Task: estimate the PBEsol result for the (100) surface of stishovite (SiO2) (P42/mnm, No. 136) (14.7-Å-thick slab).
Answer: surface energy 1.3 J/m²
Experiment gives SiO2 (amorphous) a mean surface energy of 0.259 J/m² (296 K, heat of solution).

Q: What does vdW-DF-cx give for the (010) surface of LaNiC2 (Amm2) (4.6 Å film) (remark: doubtful: it includes the strain energy of another functional's geometry)?
A: The surface energy is 2.1 J/m².

Q: What does r2SCAN give for TiMo2Si6(001) surface (C222, No. 21) (13.0-Å-thick slab)?
A: The surface energy is 2.2 J/m².

Q: What does PBE+D3(BJ) give for corundum-type Ga2O3(0001) surface (4.5-Å-thick slab)?
A: The surface energy is 1.5 J/m².

Q: What does LAK give for the (311) surface of antifluorite Mg2Ge (Fm-3m) (13.4 Å film) (remark: doubtful: it includes the strain energy of another functional's geometry)?
A: The surface energy is 1.2 J/m².

Task: estimate the PET-OMAD-S (machine-learned potential) result for InGa2As3(110) surface (Cmc21, No. 36) (12.0-Å-thick slab).
Answer: surface energy 0.5 J/m²

Q: What does PET-OMat-S (machine-learned potential) give for Ti2SiTe6(010) surface (C2/m, No. 12) (5.4-Å-thick slab)?
A: The surface energy is 0.4 J/m².

Q: What does PBE give for ordered Mg0.5Cd0.5Te(11-20) surface (P3m1, No. 156) (4.6-Å-thick slab)?
A: The surface energy is 0.2 J/m².

Q: What does EAM (force field) give for epsilon-Fe(0001) surface (3.8-Å-thick slab)?
A: The surface energy is 2.3 J/m².
Experiment gives Fe (Im-3m) a mean surface energy of 2.475 J/m² (extrapolated to 0 K, from the liquid's surface tension).

Task: estimate the PET-MAD-S 1.6 (machine-learned potential) result for PtSeTe(11-20) surface (P3m1, No. 156) (9.8-Å-thick slab).
Answer: surface energy 0.9 J/m²

Q: What does LDA give for AlBN2(11-20) surface (P3m1, No. 156) (5.7-Å-thick slab) (remark: doubtful: it includes the strain energy of another functional's geometry)?
A: The surface energy is 1.0 J/m².

Q: What does r2SCAN+D3(BJ)-ATM give for Y2ScInN4(010) surface (C2/m, No. 12) (8.4-Å-thick slab)?
A: The surface energy is 2.5 J/m².

Q: What does PET-OMat-S+D3(BJ) (machine-learned potential) give for ordered Sc0.8In0.2N(110) surface (I4/mmm, No. 139) (6.8-Å-thick slab)?
A: The surface energy is 1.5 J/m².

Task: estimate the PBEsol result for RuNiSi4(101) surface (P4/mmm, No. 123) (6.4-Å-thick slab).
Answer: surface energy 1.3 J/m²

Q: What does PBEsol give for PtCu2(11-20) surface (P-3m1, No. 164) (6.7-Å-thick slab) (remark: doubtful: it includes the strain energy of another functional's geometry)?
A: The surface energy is 2.2 J/m².

Task: estimate the PBEsol result for CoFe(010) surface (Cmmm, No. 65) (12.0-Å-thick slab).
Answer: surface energy 2.6 J/m²